- monoclinic In2PS (space group No. 10): r2SCAN meta-GGA volume per atom 28.4 Å³/atom
- rhombohedral Pb2FeSbO6 (space group No. 146): r2SCAN meta-GGA volume per atom 12.8 Å³/atom
- monoclinic copper palladium chloride (Cu2PdCl4) (space group No. 12): HSEsol volume per atom 20.7 Å³/atom
- rhombohedral gallium bismuth antimonide (Ga2BiSb) (space group No. 160): DFT (PBE) volume per atom 31.7 Å³/atom
- orthorhombic barium cadmium oxide (BaCdO2) (space group No. 62): DFT (PBE) volume per atom 17.4 Å³/atom [observed: volume = 16.86 Å³/atom (diffraction)]
- orthorhombic ordered GeAs0.5P1.5 (space group No. 62): r2SCAN meta-GGA volume per atom 23.2 Å³/atom
- rhombohedral lithium nickel aluminum oxide (Li3Ni2Al3O8) (space group No. 166): r2SCAN meta-GGA volume per atom 8.3 Å³/atom
- rhombohedral bismuth cobalt hafnium oxide (Bi2CoHfO6) (space group No. 146): r2SCAN+U volume per atom 13.6 Å³/atom
- GdNiGe3 (space group Cmmm): r2SCAN meta-GGA volume per atom 18.1 Å³/atom
- tetragonal lithium neodymium antimonide (LiNdSb2) (space group No. 129): r2SCAN+rVV10 volume per atom 25.5 Å³/atom
- trigonal thallium strontium tin sulfide (Tl2Sr2SnS4) (space group No. 164): r2SCAN+rVV10 volume per atom 27.7 Å³/atom
- half-Heusler LiInSn (space group F-43m): r2SCAN+rVV10 volume per atom 24.9 Å³/atom [observed: volume = 24.80 Å³/atom (diffraction)]
- KCN (space group R-3m): r2SCAN meta-GGA volume per atom 19.2 Å³/atom
- monoclinic TeOF2 (space group No. 4): r2SCAN+rVV10 volume per atom 14.6 Å³/atom [observed: volume = 15.07 Å³/atom (diffraction)]
- orthorhombic Y-Ni-Al compound YNiAl4 (space group No. 63): DFT (PBE) volume per atom 17.3 Å³/atom
- hexagonal Cs-Pd-Pt compound Cs4Pd3Pt2 (space group No. 194): r2SCAN meta-GGA volume per atom 33.4 Å³/atom
- orthorhombic magnesium tin nitride: r2SCAN meta-GGA volume per atom 13.9 Å³/atom
- Rb2Ba(O2)2 (space group I-42d): r2SCAN meta-GGA volume per atom 20.5 Å³/atom
- rhombohedral Pu-Pt-Au compound Pu2Pt3Au (space group No. 166): DFT (PBE) volume per atom 19.8 Å³/atom
- orthorhombic CaFe2OS2 (space group No. 59): r2SCAN meta-GGA volume per atom 17.5 Å³/atom
- rhombohedral Pa2O4S (space group No. 166): r2SCAN meta-GGA volume per atom 13.7 Å³/atom
- orthorhombic cobalt iron vanadium oxide (CoFeVO5) (space group No. 62): r2SCAN+U volume per atom 12.0 Å³/atom
- Chevrel phase LiMo6Se8: r2SCAN meta-GGA volume per atom 20.9 Å³/atom
- rhombohedral Sr2NH (strontium nitride hydride) (space group No. 166): r2SCAN+rVV10 volume per atom 19.5 Å³/atom